{"compound": "Al2ScYN4", "space_group": "C2/m", "system": "+4.5% isotropic strain within the (001) plane", "method": "HSE06", "computed E_g^dir [eV]": 2.534}
{"compound": "SiO2", "space_group": "Ibam", "system": "-3.6% isotropic strain within the (010) plane", "method": "HSE06", "computed E_g^dir [eV]": 7.798, "expt.": "unstrained SiO2 (P42/mnm): optical gap 8.75 eV (single crystal, 290 K, optical absorption threshold)"}
{"compound": "epsilon-MoO3", "system": "uniaxially strained by +1.5% along [001]", "method": "HSE06", "computed E_g^dir [eV]": 4.222, "expt.": "MoO3 (orthorhombic alpha-MoO3, Pnma): smallest direct gap 3.2 eV (nanostructure, diffuse reflectance spectroscopy)"}
{"compound": "NbTaMg4N6", "space_group": "Cm", "system": "P = 10 GPa", "method": "HSE06", "computed E_g^dir [eV]": 2.823}
{"compound": "Sr3BPO3", "space_group": "P63/mmc", "method": "HSE06", "computed E_g^dir [eV]": 3.178}
{"compound": "wurtzite ZnTe", "system": "under biaxial strain of +2.4% in the (0001) plane, other dimensions fixed", "method": "evGW0@r2SCAN", "computed E_g^dir [eV]": 2.328, "expt.": "ZnTe (P63mc): band gap 2.3 eV (nanostructure, micro-photoluminescence of single nanowires at room temperature)"}
{"compound": "CsLiSnBr4Cl2", "space_group": "C2", "system": "-3% biaxial strain in the (001) plane, other dimensions held", "method": "DD-RSH-CAM", "computed E_g^dir [eV]": 5.336}
{"compound": "LiO", "space_group": "P-6m2", "method": "GLLB-SC", "computed E_g^dir [eV]": 4.511, "expt.": "LiO (P63/mmc): optical gap 3.0 eV (powder, 295 K, UV/Vis diffuse reflectance)"}